Simulation summary

CuNiO2, (100) film, about 7 Å thick (on the ordered crystal's own axes), with Na for the outermost Cu
functional: BEEF-vdW
magnetic moment: 0.1 Bohr magnetons per atom

Ca2SnTe3 in Immm, (010) surface, 9.5 Å film
functional: PET-OMat-S (machine-learned potential)
surface formation energy: 0.3 J m⁻²

IrSiTe(100) surface in P2_1/c, monoclinic, 5.8-Å-thick slab
functional: HSEsol
calculated Eg^dir: 0.699 eV

BiZr8(001) surface in I4/mmm, tetragonal, 6.3-Å-thick slab
functional: SevenNet-l3i5 (machine-learned potential)
surface formation energy: 0.9 J m⁻²

Cs3HSe2O8 phase III
functional: DFT-HSE06
unit-cell edge length a: 11.43 Å
unit-cell edge length b: 6.353 Å
c-axis lattice parameter: 8.838 Å
experiment: a = 10.903, b = 6.39, c = 8.452 Å (295 K, on the paper's own axes)

ScNbP in Pnma
functional: DFT-PBEsol
density of states within about 0.4 eV of the Fermi energy: 0.499 states/eV per atom

tetragonal rutile tin(IV) oxide, substitutional Sc on the Sn site, 1 out of 8
functional: r2SCAN+D3(BJ)-ATM
calculated widest DOS gap near the Fermi level EF: 2.314 eV
calculated highest occupied to lowest unoccupied eigenvalue gap: 0.000 eV
experiment: undoped SnO2 (rutile, P42/mnm): band gap = 3.5 eV

GaCuNiLa(11-20) surface in R3m, rhombohedral, 4.2-Å-thick slab
functional: HSE12s
calculated band gap: 0.0 eV

Ca3GeN in Pm-3m, Pb substituting for Ge, 1 in 8
functional: r2SCAN+rVV10
substitutional energy: -0.3 eV

Al2Cu2Se2TeS in P1, triclinic
functional: DFT-r2SCAN
E_f: -0.7 eV atom⁻¹

Ag3ScAsPO8 in Cm, monoclinic
functional: rMS-RPBEl
E_f: -1.4 eV atom⁻¹

gallium(III) antimonide (GaSb) in P4_2/mnm, tetragonal
functional: TPSSh
calculated band gap: 0.7 eV
experiment: GaSb (zincblende, F-43m): band gap = 0.75 eV (300 K, direct)

InTi2N, slab cut parallel to the (11-20) plane, ≈9-Å-thick layer with the outermost In substituted by Sc, indices in the ordered crystal's lattice basis
functional: DFT-HSE06
calculated band gap: 0.0 eV

Sc2RuNi in Fm-3m, Mg substituting for Sc, 1 in 16
functional: DFT-PBEsol
density of states within about 0.4 eV of the Fermi energy: 0.436 states/eV per atom

strontium trisulfide (SrS3) in Aea2, orthorhombic, (010) facet, 4.0-Å-thick slab
functional: optB88-vdW
E_vac − E_CBM: 3.3 eV

Ga2Al3N5 in R3m, neutral N vacancy (site 5 of 5), 40-atom cell
functional: r2SCAN+D3(BJ)-ATM
remark: doubtful: the moment doesn't fit the electron count, so bands are partly filled on this k-mesh
net spin magnetic moment per cell: 0.600 Bohr magnetons
maximum site-projected spin moment: 0.024 Bohr magnetons

SrBaSO in I-4m2, tetragonal
functional: SG4
frequency of the highest optical mode at Γ in the computed cell: 362.2 cm^-1

Zr4Au3In in P4/mmm, neutral Au interstitial, 32-atom cell, from the pure elements
functional: PET-OMAD-S (machine-learned potential)
ΔEf: 2.0 eV

hafnium monosilicide (HfSi), slab cut parallel to the (001) plane, with a thickness of about 8 Å
functional: DFT-PBEsol
density of states within about 0.2 eV of the Fermi energy: 0.795 states/eV per atom

VW3S4Te4 in P3m1, trigonal, substitutional Se on the Te site (site 2 of 4), 1 out of 16
functional: r2SCAN+rVV10
density of states within about 0.4 eV of the Fermi energy: 0.147 states/eV per atom
spin polarization near the Fermi level: -29.46 %
net spin magnetic moment per cell: 3.824 Bohr magnetons
maximum site-projected spin moment: 0.991 Bohr magnetons

PtCaH4(100) surface in Immm, orthorhombic, 11.6-Å-thick slab
functional: DFT-HSE06
E_vac − E_CBM: 3.5 eV

Ti5HfN5 in C2/m, monoclinic
functional: DFT-PBEsol
E_f: -1.8 eV atom⁻¹

SnGe3 in Cm, B substituting for Ge (site 10 of 12), 1 in 36
functional: DFT-PBEsol
density of states within about 0.4 eV of the Fermi energy: 0.112 states/eV per atom

Ti6C5, slab cut parallel to the (110) plane, ca. 9 Å thick, outermost titanium exchanged for hafnium
functional: DFT-r2SCAN
E_vac − EF: 2.5 eV